r²SCAN run on AgLi2P(0001) surface (No. 194) finished: surface energy γ = 0.50 J/m²
r²SCAN run on Gd3Ni8Sn4(10-10) surface (No. 186) finished: E_vac − EF = 2.99 eV
r2SCAN+U run on Sr2Mn(PO4)(P2O7) (P21/c) finished: bulk modulus B = 68 GPa
r²SCAN run on Al4La (No. 139) finished: cell volume per atom = 21.2 Å3/atom
r²SCAN run on Hf2Ni3Ga5 (Cmc21) finished: formation energy per atom = -0.53 eV/atom
r²SCAN run on GeInTe (No. 166) finished: density ρ = 5.41 g/cc, E_hull (compound itself excluded from the hull) = 40 meV/atom, cohesive energy Ec = 3.13 eV/atom, density of states at the Fermi energy = 0.01 per eV per atom
HSE run on CsCl-type CsI (No. 221) finished: calculated band gap = 4.79 eV; vs experimental value: band gap = 6.2 eV
r²SCAN run on MnNi2 (No. 65) finished: self-consistent r2SCAN anisotropy field = 0.4 T, hardness parameter κ from self-consistent r2SCAN calculations = 0.33, upper bound on (BH)_max from self-consistent r2SCAN = 365 kJ/m³, μ_0M (r2SCAN) = 1.65 T
r2SCAN+rVV10 run on La2Sb4Zn(1 1 2) surface (No. 115) finished: surface energy γ = 0.87 J/m²
r²SCAN run on BaLi2Te2(01-12) surface (No. 164) finished: surface energy γ = 0.31 J/m²
r²SCAN run on N4Y3Zr2(01-13) surface (No. 164) finished: surface energy γ = 1.23 J/m²
r²SCAN run on NiTa (No. 166) finished: shear modulus = 108 GPa, modulus of elasticity = 281 GPa
r²SCAN run on ordered LiTe0.5S1.5 (No. 14) finished: calculated band gap = 1.37 eV; vs experimental value: band gap = 1.95 eV (powder, diffuse reflectance)
r²SCAN run on CuGeSe7Y3(10-11) surface (No. 173) finished: surface energy γ = 0.60 J/m²
r2SCAN+U+rVV10 run on trirutile Cr2O6W finished: formation energy per atom = -2.33 eV/atom
r2SCAN+rVV10 run on rucklidgeite (Bi2PbTe4) finished: cell volume per atom = 34.8 Å3/atom